DFT results

Task: estimate the PBE+D3(BJ) result for monoclinic ordered PtSSe<sub>0.5</sub>Te<sub>0.5</sub> in Pm, monoclinic.
Answer: a 4.941 Å, lattice constant b 3.723 Å and lattice constant c 6.479 Å

Q: What does LDA give for a freestanding sheet of β-HfNBr in R-3m, rhombohedral (2-layer)?
A: The electron affinity χ is 4.42 eV.

Measurements on TeO2 (P43212) find a band gap of 3.58 eV (powder, 295 K, diffuse reflectance).
Task: estimate the HSE06 result for TeO2 in P43212.
Answer: calculated band gap 4.15 eV

Task: estimate the PET-MAD-S 1.6 (machine-learned potential) result for tetragonal Y<sub>2</sub>Sc<sub>2</sub>InN<sub>5</sub> (yttrium scandium indium nitride) in I4/mmm, tetragonal.
Answer: G<sub>Hill</sub> 122.8 GPa, E<sub>VRH</sub> 295.3 GPa, C11 340.7 GPa, C12 72.90 GPa, C13 88.89 GPa and C33 307.3 GPa

Q: What does PET-OMat-S+D3(BJ) (machine-learned potential) give for SnSi4GeN8 in Pm?
A: The E<sub>form</sub> is -0.79 eV atom⁻¹.

Q: What does vdW-DF2 give for Re2RuPtSi2 in Pmn21?
A: The DOS within ~0.4 eV of E<sub>F</sub> is 0.552 states/eV per atom.

Task: estimate the PBE+D3(BJ) result for a freestanding sheet of trigonal HfSTe in P3m1, trigonal (3-layer).
Answer: DOS within ~0.2 eV of E<sub>F</sub> 0.227 states/eV per atom

Q: What does RPBE give for the rhombohedral intermetallic Li<sub>4</sub>Ag<sub>2</sub>InBi(11-20) surface in R3m, rhombohedral (4.6 Å thick layer)?
A: The DOS within ~0.2 eV of E<sub>F</sub> is 0.289 states/eV per atom.

Q: What does LDA give for a Ge atom occupying a Ga lattice site (next to 1 Ga, 1 S and 2 Te) in a sheet of ordered GaTe<sub>0.5</sub>Se<sub>0.25</sub>S<sub>0.25</sub> (25% Ge doping)?
A: The workfunction is 4.00 eV.

Q: What does PBE give for monoclinic ordered In<sub>0.25</sub>Ga<sub>0.25</sub>Al<sub>0.5</sub>P in Cm, monoclinic?
A: The atomic volume is 22.1 Å³ per atom.

Task: estimate the PBE+D2 result for a freestanding sheet of tetragonal GeS<sub>2</sub> in P4<sub>2</sub>/nmc, tetragonal (4-layer).
Answer: electron affinity χ 4.50 eV

Task: estimate the PBE result for cubic Nb<sub>4</sub>CN<sub>3</sub> in Pm-3m, cubic (remark: doubtful: the cell and its end members may not have kept one structure).
Answer: ΔH<sub>mix</sub> relative to NbC (Fm-3m) and NbN (Fm-3m) -2.190 meV/atom